Computed values

When Cu₂Mg₄Pd [No. 166] is calculated with BEEF-vdW, the formation energy per atom is -0.24 eV/atom.
We ran PET-OMat-S (machine-learned potential) on CuErGe [No. 194] and found that its formation energy per atom is -0.68 eV/atom.
We ran r2SCAN on CdLa₆SiZn₄ [No. 65] and found that its formation energy per atom is -0.39 eV/atom.
We ran PBEsol on Cu4ZnAl [C2/m] and found that its formation energy per atom is -0.14 eV/atom.
When Heusler TiCo2Al [Fm-3m] is calculated with r2SCAN, the formation energy per atom is -0.61 eV/atom. Measurements on TiCo2Al (Fm-3m) find a formation enthalpy of -220 kJ/mol (powder, 298 K, high-temperature direct synthesis calorimetry).
We ran PBEsol on Mg2Cd2S3Se [P4/mmm] and found that its formation energy per atom is -0.94 eV/atom.
When MoTi₂ [No. 12] is calculated with PBEsol, the formation energy per atom is -0.11 eV/atom.
We ran SCAN on At₂Cl₂Cs₂Sn [No. 139] and found that its formation energy per atom is -1.57 eV/atom.
When Co₆SiV₅ [No. 65] is calculated with PBEsol, the formation energy per atom is -0.22 eV/atom.
We ran r2SCAN+rVV10 on SrCaZr2O6 [I-42m] (remark: doubtful: it includes the strain energy of another functional's geometry) and found that its formation energy per atom is -3.66 eV/atom.
When Ni7Au2 [P-62m] is calculated with MACE-MPA-0 (machine-learned potential), the formation energy per atom is 0.17 eV/atom.
We ran PBEsol on GeO₆TaY [No. 149] and found that its formation energy per atom is -2.78 eV/atom.
When Au₂InY₂ [No. 127] is calculated with PET-OMAD-S (machine-learned potential), the formation energy per atom is -0.85 eV/atom.
When alpha-PbO2-type O₂Sn [No. 60] is calculated with TPSS (remark: doubtful: it includes the strain energy of another functional's geometry), the formation energy per atom is -1.70 eV/atom. Experiment gives O2Sn (tetragonal, P42/mnm) a formation enthalpy of -577.6 kJ/mol (298.15 K).
We ran r2SCAN+rVV10 on Mg₂Te₃Zn [No. 71] and found that its formation energy per atom is -0.71 eV/atom.
We ran PET-OMat-S (machine-learned potential) on TiMo2 [P63/mmc] and found that its formation energy per atom is 0.03 eV/atom.